Task: estimate the DFT (PBE) result for YSc₂GaN₄ [R3m] (on the lattice of YSc2InN4).
Answer: mean nearest-neighbour distance 2.305 angstrom and average of the 6 shortest interatomic distances from the Ga site 2.274 angstrom

Q: What does HSE06@PBE give for MgPbO₂ [P4mm] (at 3 GPa)?
A: The computed band gap is 2.19 eV.

Task: estimate the RPBE result for KSc₂TaO₆ [P4mm].
Answer: m_h* (harmonic average over directions) 1.822 m_0

Q: What does DFT (PBEsol) give for C14 ZrMn₂ [P6₃/mmc]?
A: The enthalpy of formation is -0.23 eV per atom.
In the lab, it shows a formation enthalpy of -74.1 kJ/mol (powder, high-temperature direct synthesis calorimetry).

Task: estimate the GFN1-xTB (tight binding) result for InGa3AlP5 [R3m].
Answer: volume per atom 22.8 Å3/atom

Q: What does DFT (PBEsol) give for ZnRuP₂ [R3m] (+1.6% biaxial strain in the (0001) plane)?
A: The cell parameter a is 3.782 angstrom, the c-axis length is 18.11 angstrom, the theoretical density is 5.074 g/cc, the mean nearest-neighbour distance is 2.264 angstrom, the min. Zn–1NN distance is 2.327 angstrom and the longest Zn bond length in the first coordination shell is 2.408 angstrom.

Q: What does GW (G₀W₀@PBE) give for 4H-SiC (-3.6% biaxial strain in the (0001) plane)?
A: The computed band gap is 2.79 eV.
In the lab, unstrained SiC (4H, P63mc) shows a band gap of 3.26 eV (below 5 K).

Task: estimate the PET-OMat-S (machine-learned potential) result for Sn₂Si [P3m1].
Answer: lowest ω_opt(Γ) (< 0 if imaginary) 34.05 cm-1

Task: estimate the MACE-MPA-0 (machine-learned potential) result for V [Im3̄m].
Answer: aggregate compressional wave velocity V_P 5.758 km s⁻¹, transverse acoustic velocity v_T in polycrystalline form 1.780 km s⁻¹ and Debye temperature from elastic wave velocities 255.3 K
Measurements on V (Im-3m) find a longitudinal speed of sound of 6000 m/s (bcc), a transverse speed of sound of 2774 m/s (293 K) and a Debye temperature of 390 K.

Q: What does PET-OMat-S (machine-learned potential) give for TiCr₃O₆ [R3] (+4.5% shear strain between [1-100] and [0001])?
A: The strain energy is 6.454 meV atom⁻¹ and the shear stress component is 4.345 GPa.

Task: estimate the r2SCAN meta-GGA result for NaAu4Sb2 [R-3m].
Answer: volume per atom 22.8 Å3/atom

Q: What does PBEsol+D3 give for MgZn₂O₃ [Cm] (remark: doubtful: it includes the strain energy of another functional's geometry)?
A: The energy per atom referenced to the Cmc21-ordered phase with 33% unlike pairs is -1.100 meV atom⁻¹.

Task: estimate the rev-vdW-DF2 result for hexagonal Ge₂Sb₂Te₅ (-1% uniaxial strain along [1-100]).
Answer: cell parameter a 4.248 angstrom, c-axis length 17.19 angstrom, theoretical density 6.310 g/cc, mean nearest-neighbour distance 2.990 angstrom, min. Ge–1NN distance 2.974 angstrom and longest Ge bond length in the first coordination shell 3.008 angstrom
In experiments on unstrained Ge2Sb2Te5 (hexagonal, P-3m1), a = 4.225, c = 17.239 Å. In experiments on unstrained Ge2Sb2Te5 (trigonal, P-3m1), the density is 6.441 g/cm³ (X-ray density).

Q: What does r2SCAN+D3(BJ) give for CuInI₄ [P2/m] (at 1.5 GPa)?
A: The computed E_g^dir is 0.395 eV.

Q: What does DFT-LDA give for a free-standing 2D crystal of NbWReS₆?
A: The ionisation energy is 5.98 eV.

Task: estimate the DFT (PBE) result for TiCrC [P3m1].
Answer: electronic DOS in a window of about ±0.2 eV centered on the Fermi energy 0.841 states/eV per atom, mean Fermi velocity ⟨v_F⟩ 1.754 10⁵ m/s, spin polarization around the Fermi energy -16.70 % and largest local spin magnetic moment μ_spin 0.481 Bohr magnetons